Simulation summary

PdNa₂I₂Br₄ (I4/mmm) | r2SCAN (remark: doubtful) | directionally averaged hole effective mass (harmonic mean) 0.909 m0
TiPtSi2 (Pmn21) | AM05 (remark: doubtful: it includes the strain energy of another functional's geometry) | heat of formation -0.68 eV atom⁻¹
ScN (I4/mmm), C substituting for N, under -3% of biaxial strain in the (001) plane, 1 in 16 | PBE | substitution energy 3.93 eV
Co₄Fe (C2/m), (100)-oriented surface, 10.7 Å thick film | PBE | vacuum work function 4.23 eV
vanadium monocarbide (Immm) | PBEsol | cell volume per atom 8.7 Å3/atom [measured: VC (Fm-3m): volume 9.14 Å³/atom (diffraction)]
Co₂NiSi₆ (Immm), (100)-oriented surface, 3.8 Å thick film | PET-MAD-S 1.6 (machine-learned potential) | surface energy per unit area 1.75 J m⁻²
Ge₃H, 2D sheet, outermost H replaced by Br | PBE | calculated minimum direct band gap 0.255 eV
SnCd₂GeO₆ (R3) | PBE | cell parameter a 5.388 Å | lattice parameter c 15.19 Å
Al₂SbAs (P4̄m2), S-for-As substitution (S_As), 1-in-8 replacement | PBEsol | substitution energy 0.19 eV
tetragonal lithium metaborate, (110)-oriented surface, 6.0 Å thick film | PBEsol+D3 (remark: doubtful: it includes the strain energy of another functional's geometry) | surface energy per unit area 1.34 J m⁻²
PbGe3STe3 (Pm) | rev-vdW-DF2 (remark: doubtful) | lattice parameter c 11.85 Å
CuSrO₂ (Cmcm), (001)-oriented surface, 5.9 Å thick film | PBE+D3(BJ) | surface energy per unit area 1.21 J m⁻²
NiZr, thin (001)-oriented layer, ~8 Å thick, outermost Ni replaced by Si | PBEsol | N(E) within ~0.2 eV of E_F 1.068 states/eV per atom
spinel ZnGa2O4 (Fd-3m), neutral Ga vacancy, 28-atom cell, from the pure elements | WC (remark: doubtful: it includes the strain energy of another functional's geometry) | formation energy E_f 9.30 eV
AlBaSiH (P3m1), Sn-for-Al substitution (Sn_Al), (0001) biaxial strain ε_∥ = +0.5% (ordered-cell indexing), 1 of 9 sublattice sites | PBE (remark: doubtful) | substitution energy 0.85 eV
InScO₃ (R3̄), (0001)-oriented surface, 4.7 Å thick film | RPBE (remark: doubtful: it includes the strain energy of another functional's geometry) | surface energy per unit area 1.12 J m⁻²
Zn₄TeSe₃ (P4̄3m) | MACE-MPA-0 (machine-learned potential) | v_L (polycrystal) 4.047 km s⁻¹ | transverse acoustic velocity v_T in polycrystalline form 2.144 km s⁻¹ | Debye temperature Θ_D from the average sound velocity 243.2 K
AlGa₃SrBa (P3m1) | PET-OMAD-S (machine-learned potential) | C44 23.39 GPa | Voigt-Reuss-Hill Poisson ratio ν_VRH 0.218 | v_L (polycrystal) 3.955 km s⁻¹ | transverse acoustic velocity v_T in polycrystalline form 2.375 km s⁻¹ | Debye temperature Θ_D from the average sound velocity 261.0 K
SnGe₂N₄ (Pm), neutral Ge vacancy defect (Vac_Ge) (site 4 of 4), 28-atom supercell, referenced to the pure elements | WC (remark: doubtful: it includes the strain energy of another functional's geometry) | formation energy E_f 7.71 eV
Al₃CuAg (P3m1), (112̄0)-oriented surface, 8.4 Å thick film | PBE (remark: doubtful: it includes the strain energy of another functional's geometry) | surface energy per unit area 0.85 J m⁻²
SnHfGeSi₃N₈ (Pm) | PBE | average distance d_avg from Sn to the 4 nearest atoms 2.043 Å | average distance d_avg from Hf to the 4 nearest atoms 2.027 Å
Al₅As₂Sb₃ (I4̄m2), (100)-oriented surface, 4.2 Å thick film | PBEsol | calculated minimum direct band gap 1.240 eV
Sn₂CuAu (Pnnm), (001)-oriented surface, 4.3 Å thick film | SevenNet-l3i5 (machine-learned potential) | surface energy per unit area 0.55 J m⁻²
ilmenite LN, Hf-for-Nb substitution (Hf_Nb), 1-in-8 replacement | WC | total spin magnetic moment of the cell 0.999 μB | largest single-site spin moment (m_max) 0.092 μB
Sc3BIn (R-3m), C substituting for B, 1 in 7 | r2SCAN (remark: doubtful) | N(E) within ~0.4 eV of E_F 0.652 states/eV per atom
Ti₄PbCaBa₂O₁₂ (I4mm) | optB88-vdW (remark: doubtful: it includes the strain energy of another functional's geometry) | heat of formation -3.34 eV atom⁻¹
TiClF (P6₃/mmc) | SevenNet-0 (machine-learned potential) | cell volume per atom 21.0 Å3/atom
Hf₃Si₃P₈ (Imm2) | PBE | N(E) within ~0.4 eV of E_F 0.322 states/eV per atom
L12 Co₃W | PBE | N(E) within ~0.2 eV of E_F 0.692 states/eV per atom | average Fermi velocity 2.369 10⁵ m/s | spin polarisation in the vicinity of the Fermi level -15.28 % | largest single-site spin moment (m_max) 0.311 μB
MgSiN2 (P3m1), (11-20) surface, 9.3 Å film | PBEsol | mean nearest-neighbour (NN) spacing 1.769 Å | film thickness measured between the outermost atomic centers 8.377 Å | minimum atomic pair distance r_min 1.632 Å
BiSb₃Se₃Te₃ (Pm) | PBE+D3(BJ) | heat of formation -0.21 eV atom⁻¹
Ni₅Pt₃Si₈ (Pm) | r2SCAN (remark: doubtful: it includes the strain energy of another functional's geometry) | heat of formation -0.55 eV atom⁻¹